DFT results

With PBEsol, we obtain for a neutral S vacancy (4-fold site) in SrCo6S8 in R-3 (30-atom cell) (remark: doubtful: the average over energy may be far from the value at the Fermi level itself, and can even change the other way) a mean density of states in a window of roughly ±0.4 eV centred on E_F of 0.721 states/eV per atom.
Calculations on a neutral Zn-on-Mg antisite (site 2 of 2) in MgZnO2 in Cmmm (24-atom cell, from the pure elements) with r²SCAN+D3(BJ)-ATM yield a formation enthalpy of 3.0 eV.
Calculations on the Ag₂SiTe₃(010) surface in Cmc2₁, orthorhombic (film thickness 7.6 Å) with HSE06 yield a γ_surf of 0.2 J m-2.
With GAM, we obtain for AgNCO in P21/m (remark: doubtful: it includes the strain energy of another functional's geometry) a ΔH_f of -0.3 eV per atom. As measured, it has a formation enthalpy of -21.1 kcal/mol (cyanate, 298 K).
With vdW-DF-cx, we obtain for the (100) surface plane of niobium selenide (Nb₂Se) in C2/m, monoclinic (film thickness 20.8 Å) (remark: doubtful: it includes the strain energy of another functional's geometry) a γ_surf of 1.2 J m-2.
With TM, we obtain for Mg₂ZnS₂Se in Cmc2₁, orthorhombic (remark: doubtful: it includes the strain energy of another functional's geometry) a ΔH_f of -1.2 eV per atom.
With LDA, we obtain for the (001) surface of Ti2Nb in I4/mmm (4.4 Å film) a mean density of states in a window of roughly ±0.2 eV centred on E_F of 2.024 states/eV per atom.
Calculations on the (100) surface of HgZnSeTe in Pmn21 (6.4 Å film) with HSE06 yield a calculated smallest valence-to-conduction band gap at the same k-point of 2.009 eV.
Calculations on an isolated sheet of indium niobium oxide (InNbO₃) with r2SCAN yield an IP of 5.9 eV.
With HSE06, we obtain for Cd₃Zn₃S₄Te₂ in Cm, monoclinic a calculated largest E_g near the Fermi energy of 1.346 eV and a calculated HOMO-LUMO gap of 1.346 eV.
With PBEsol, we obtain for the Sr-Ni compound Sr₂Ni₃ in P-3m1, trigonal a lowest ω_opt(Γ) (< 0 if imaginary) of 49.57 cm-1.
Calculations on the (010) surface plane of Mo₂C (dimolybdenum carbide) in Pnnm, orthorhombic (film thickness 13.0 Å) with HISS+SOC yield an E_vac − E_F of 3.6 eV. Experimentally, Mo2C (phase not stated) has a work function of 4.74 eV.
With HSE06, we obtain for ordered In₀.₂Al₀.₄Ga₀.₄Sb in Imm2, orthorhombic (remark: doubtful: it includes the strain energy of another functional's geometry) a mixing energy relative to InAl₄Sb₅ and InGa₄Sb₅ in the Imm2 structure of 2.571 meV atom⁻¹.
Calculations on a neutral H interstitial in La2Pd3Ga4Sn in P-4m2 (30-atom cell) with r2SCAN yield a maximum atomic displacement in the host lattice of 0.213 Å.
Calculations on V_O (q = 0) in barium osmium cobalt oxide (BaOsCoO₆) in P312, trigonal (supercell of 27 atoms) with vdW-DF2 yield a net spin magnetization integrated over the cell of 3.001 μ_B and a largest single-site spin moment (m_max) of 0.835 μ_B.
With HSE06, we obtain for Se_Sn in CaSnO₃ (calcium stannate) in R-3, rhombohedral (substitution level 1/6) a calculated largest E_g near the Fermi energy of 3.636 eV and a calculated HOMO-LUMO gap of 3.636 eV. Experiment gives undoped CaSnO3 (R-3) a band gap of 4.4 eV (powder, optical absorption).
Calculations on In_Al (q = 0) in ordered In₀.₂₅Ga₀.₂₅Al₀.₅N in I-42m, tetragonal (supercell of 40 atoms) with HSE06 yield a calculated largest E_g near the Fermi energy of 3.047 eV and a calculated HOMO-LUMO gap of 3.047 eV.
Calculations on SbAsS₃ in Pnma, orthorhombic with DD-r²SCANH yield a calculated largest E_g near the Fermi energy of 1.904 eV and a calculated HOMO-LUMO gap of 1.904 eV. As measured, SbAsS3 (amorphous) has an optical gap of 1.87 eV (film, 298 K, indirect allowed Tauc fit, after 532 nm laser illumination, optical transmission).
Calculations on BeCu2GeS4 in C2 with MS2 (remark: doubtful) yield a m_e* of 0.42 m_e.
With HSE06, we obtain for the (110) surface plane of Cr-Al compound Cr₄Al in I4/m, tetragonal (film thickness 9.0 Å) (remark: doubtful: it includes the strain energy of another functional's geometry) a γ_surf of 3.7 J m-2.
With PBEsol, we obtain for In substituting for Sn (next to 2 Si and 2 Sn) in Sn3Ge8Si in Pmm2 (1 in 12) a substitutional energy of 0.1 eV.
Calculations on RuAl6Si2 in P-62m with r2SCAN yield a mean density of states in a window of roughly ±0.2 eV centred on E_F of 0.277 states/eV per atom.
Calculations on Sb_P in a sheet of AgP₂VS₆ (substitution level 1/4) with HSE06 (remark: not the ground state) yield a calculated largest E_g near the Fermi energy of 1.753 eV, a calculated HOMO-LUMO gap of 1.753 eV, a net spin magnetization integrated over the cell of 4 μ_B and a largest single-site spin moment (m_max) of 1.861 μ_B.
With PBEsol+DMFT, we obtain for Ta2Nb in P-3m1 a largest long-lived d-shell local moment in the paramagnetic state of 0.134 μ_B, a highest instantaneous on-site magnetic moment of the d electrons of 1.729 μ_B and a ratio of the quasiparticle effective mass to the band mass of 1.038.